Computed values

BaCd2Pb2 [I4/mmm] | r2SCAN+rVV10 | volume: 30.9 Å³/atom
Hf2InC MAX phase | isotropic Eliashberg theory in PBEsol | superconducting temperature by isotropic Eliashberg theory: 0.0 K
NaCoO2 [P63/mmc] | r2SCAN+U | formation energy: -1.53 eV/atom
CuS2 [Pnnm] | r2SCAN meta-GGA | formation energy: -0.19 eV/atom
ZrIBr [P-3m1] | r2SCAN+rVV10 | volume: 27.8 Å³/atom
RbKCeTeO6 [F-43m] | r2SCAN+rVV10 | magnetic moment: 0.00 μB/atom
NaBa2Pt [R-3m] | r2SCAN meta-GGA | volume: 46.2 Å³/atom
K3BAs2 [R-3c] | r2SCAN+rVV10 | magnetic moment: 0.00 μB/atom
Ba2O [Ibam] | HSE06 hybrid DFT | density: 3.20 g/cm³
LiAgY2S4 [R-3m] | r2SCAN meta-GGA | formation energy: -1.82 eV/atom
Ge3TeS2 [Pnma] | r2SCAN meta-GGA | density: 4.49 g/cm³ | energy above competing phases: 69 meV/atom | cohesive energy: 3.46 eV/atom
AgTaS3 [Cmcm] | r2SCAN meta-GGA | volume: 18.6 Å³/atom [experiment: volume = 18.39 Å³/atom (diffraction)]